* Al3 As3 Ga2 Sb2(010) surface [Cm, monoclinic], 6.3 Å thick film: DFT-PBE theoretical direct band gap 0.437 eV
* B2 RbI(110) surface, 9.2 Å thick film: PBE+D4 theoretical direct band gap 3.148 eV [measured: bulk RbI (rocksalt, Fm-3m): band gap = 6.1 eV]
* Ca1 F6 Sr2(11-20) surface [P-3m1, trigonal], 7.9 Å thick film: PW91 theoretical direct band gap 5.586 eV
* chalcopyrite CuInS2 [I-42d]: HSE03 theoretical direct band gap 1.028 eV [measured: band gap = 1.5 eV (tetragonal, direct)]